Formula; Symmetry; System; Theory; Remark; Result; expt.
Co2B; I4/mcm; -; DFT (r2SCAN); -; "maximum local magnetic moment 1.43 Bohr magnetons; magnitude of the spin polarization at the Fermi level 45 %; energy of the lowest non-ferromagnetic order relative to the ferromagnetic state 46 meV per magnetic atom"; ordered moment = 0.8 μB (tetragonal CuAl2-type, for Co)
half-Heusler ScNiSb(111) surface; -; nonmagnetic calculation; DFT (r2SCAN); may be polar; γ_surf 1.75 J/m^2; -
wurtzite AlN; P63mc; -; diffusion Monte Carlo on cohesion (with LDA's fixed nodes); -; diffusion Monte Carlo cohesive energy 5.81 eV per atom; cohesive energy = 5.83 eV per atom (wurtzite)
CaCo2H6; Pmma; -; DFT (r2SCAN); -; heat of formation -0.24 eV per atom; -
Ca5Ir19P12; P-62m; -; DFT (r2SCAN); -; bulk modulus K 218 GPa; -
Zr4MnCu(100) surface; P4/mcc; -; DFT (r2SCAN); -; γ_surf 1.73 J/m^2; -
Na3FeO3; Cc; -; r²SCAN+U; -; "G-modulus 29 GPa; modulus of elasticity 74 GPa"; -
Li5TlCl8; Cmmm; -; G₀W₀@r²SCAN (with r²SCAN's spin-orbit coupling added); -; "computed Eg^dir (G0W0+SOC) 4.83 eV; computed difference between the direct and fundamental band gaps (G0W0+SOC) 0.00 eV"; -
Pr3NiSi3; Imm2; -; DFT (r2SCAN); "4f moments left out; the magnetic order is undecided"; "maximum local magnetic moment 0.11 Bohr magnetons; saturation magnetisation μ_0M_s 0.05 T; magnitude of the spin polarization at the Fermi level 27 %"; -
orthorhombic BaCl2; Pnma; -; DFT (r2SCAN); -; heat of formation -2.95 eV per atom; formation enthalpy = -855 kJ/mol, or -2.954 eV/atom (298 K)
orthorhombic Sr2Si; Pnma; -; r²SCAN+rVV10; -; net magnetization 0.00 μB/atom; -
monoclinic CsSnCl3; P2_1/c; -; r²SCAN+rVV10; -; "G-modulus 5 GPa; modulus of elasticity 14 GPa"; -
Sc2Ni3P4; P-4m2; -; the RPA on the bulk modulus (on r²SCAN's orbitals); -; B0 (RPA) 149 GPa; -
InGeSe3; P-31m; -; r²SCAN+rVV10; -; "G-modulus 18 GPa; modulus of elasticity 45 GPa"; -
AgCuIn2Sn2S8; Imm2; -; HSE06 with spin-orbit coupling; -; computed VBM–CBM gap 1.38 eV; -
MoSeS(0001) surface; P-3m1; -; r²SCAN+rVV10; -; γ_surf 0.18 J/m^2; -
SrAgP; P63/mmc; -; hybrid DFT (HSE06); -; computed VBM–CBM gap 0.89 eV; -
ZnSiO3 ilmenite; -; -; DFT (r2SCAN); -; atomic volume 9.0 Å3/atom; ZnSiO3 (C2/c): volume = 11.05 Å³/atom (diffraction)
Sr5Bi2Te2S6; P-3m1; light: sun, lifetime: 1, gap: G0W0, bands: semilocal; AMSET (on r²SCAN's bands); -; "electron mobility μn in the solar cell 106.0 cm²/Vs; hole mobility μp in the solar cell 16.3 cm²/Vs"; -
SrSi7P10; P1; -; DFT (r2SCAN); -; atomic volume 20.4 Å3/atom; -
Mn2TiO6; P-31m; -; r²SCAN+U; -; heat of formation -2.30 eV per atom; -
Fe2CoAl(210) surface; F-43m; -; DFT (r2SCAN); -; γ_surf 2.33 J/m^2; -
Co3Si; P63/mmc; no spin; DFT (r2SCAN); -; atomic volume 10.1 Å3/atom; -
Sr2CaP4; Fdd2; -; DFT (r2SCAN); -; atomic volume 24.9 Å3/atom; -
FeWO4; P-1; -; hybrid DFT (HSE06); -; computed VBM–CBM gap 2.53 eV; -
Ba4In6O13; Iba2; -; hybrid DFT (HSE06); -; computed VBM–CBM gap 1.76 eV; -
Ti4TaC4; C2/m; double counting: fixed, bands: r2scan, kelvin: 600; r²SCAN+DMFT at 600 K with a fixed double counting, paramagnetic; -; "paramagnetic DMFT band gap 0.0 eV; DFT+DMFT mass enhancement factor 1.10; coefficient of the T-linear electronic heat capacity per formula unit in DMFT 7.0 mJ/(mol K²); largest PM-state long-lived site magnetic moment along one axis calculated with DMFT 0.05 Bohr magnetons; largest instantaneous local magnetic moment along one axis from DMFT 1.51 Bohr magnetons"; -
Ce2Ru2Tl; Cmmm; -; DFT (r2SCAN); -; bulk modulus K 97 GPa; -
CaCu5-type YCu5; P6/mmm; -; revTPSS; -; "theoretical density 7.87 g/cm3; D(EF) 0.53 per eV per atom"; -
Fe; I-43m; -; DFT (r2SCAN); -; bulk modulus K 171 GPa; Fe (Im-3m): bulk modulus = 173 GPa (single crystal, from single-crystal elastic constants)
NbSi; Cmcm; -; DFT (r2SCAN); -; "theoretical density 6.55 g/cm3; decomposition energy ΔEd (compound minus competing phases) 41 meV atom⁻¹; cohesive energy of the solid 6.16 eV per atom; D(EF) 0.51 per eV per atom"; -
PdSeO3; P21/m; -; vdW-DF3-opt2; -; "theoretical density 5.16 g/cm3; decomposition energy ΔEd (compound minus competing phases) 4 meV atom⁻¹"; -